formula, space group, system, method, remark, result, measured
W₂YCsO₈, No. 13, -, hybrid DFT (HSE06), -, V/N 16.6 Å³/atom, -
FeRb₂O₃, No. 15, transition: Néel, r2SCAN+U fit to orders, -, mean-field T_N from exchange constants fitted to magnetic orderings 252 K; Curie-Weiss temperature from energy mapping -247 K; magnon bandwidth from energy mapping 33 meV; magnon velocity from energy mapping 13.3 km s⁻¹, -
NpYCN, No. 129, -, DFT (r2SCAN), -, volumetric mass density 9.43 g cm⁻³; cohesive energy per atom 6.28 eV/atom; density of states at the Fermi energy 0.32 per eV per atom, -
spinel MnFe2O4, Fd-3m, -, r2SCAN+rVV10, -, heat of formation -1.83 eV/atom, "formation enthalpy -293.5 kcal/mol (spinel, 298 K, galvanic cell EMF)"
Li4MgReO6, C2, -, DFT (r2SCAN), -, volumetric mass density 5.18 g cm⁻³; decomposition energy (negative if stable) 23 meV/atom; cohesive energy per atom 4.95 eV/atom, -
Cs2TlLuI6, Fm-3m, -, HSEsol, -, computed band gap 3.77 eV, -
TiRbF₅, No. 176, -, r2SCAN+U, -, heat of formation -3.51 eV/atom, -
ThCoP, P63/mmc, no spin, DFT (r2SCAN), -, volumetric mass density 9.90 g cm⁻³; cohesive energy per atom 5.79 eV/atom; density of states at the Fermi energy 0.729 per eV per atom, -
IrBaH₇, No. 44, -, DFT (r2SCAN), -, magnetization M 0.00 μ_B/atom, -
PbAuCa, No. 216, -, DFT (r2SCAN), -, magnetization M 0.00 μ_B/atom, -
K₃HS, No. 11, -, r2SCAN+rVV10, -, V/N 29.0 Å³/atom, -
Rh₄Ni₇H₄, No. 12, -, DFT (r2SCAN), -, heat of formation 0.04 eV/atom, -
MnNi6Ge, Fm-3m, -, r2SCAN+rVV10, -, largest site-resolved magnetic moment 3.53 Bohr magnetons; spontaneous magnetization 0.84 T; spin polarization ratio at the Fermi energy (absolute value) 24 %; energy of the lowest non-ferromagnetic order relative to the ferromagnetic state 38 meV per magnetic atom, -
NiTb₂Sb₄, No. 115, -, DFT (r2SCAN), -, heat of formation -0.85 eV/atom, -
PbCoTc2O6, R3, -, r2SCAN+U, -, heat of formation -1.49 eV/atom, -
AgCs₂SbF₆, No. 225, -, DFT (r2SCAN), -, volumetric mass density 5.09 g cm⁻³; decomposition energy (negative if stable) 118 meV/atom; cohesive energy per atom 3.63 eV/atom, -
Mn₂TlF₆, No. 225, -, DFT (r2SCAN), -, shear modulus μ 37 GPa; Young's modulus (Y) 97 GPa, -
Ca4BiBr5, C2/m, -, hybrid DFT (HSE06), -, computed band gap 1.79 eV, -
Si₃O₆N, No. 36, -, DFT (r2SCAN), -, volumetric mass density 2.10 g cm⁻³; decomposition energy (negative if stable) 9 meV/atom; cohesive energy per atom 6.30 eV/atom, -
Cs2MnO4, Pnma, -, r2SCAN+U, -, heat of formation -1.71 eV/atom, -
Bi₂RbF₇, No. 164, -, DFT (r2SCAN), -, V/N 15.5 Å³/atom, -
VLiRb₂O₄, No. 36, -, hybrid DFT (HSE06), -, computed band gap 5.62 eV, "optical gap 3.8 eV (at an unstated temperature, by diffuse reflectance, on a polycrystalline sample)"
Co₂Li₇O₇, No. 162, -, DFT (r2SCAN), the magnetic order is undecided, largest site-resolved magnetic moment 0.59 Bohr magnetons, -
Na2SiN2, Ibam, -, hybrid DFT (HSE06), -, computed E_g^dir 3.87 eV; volumetric mass density 2.73 g cm⁻³, -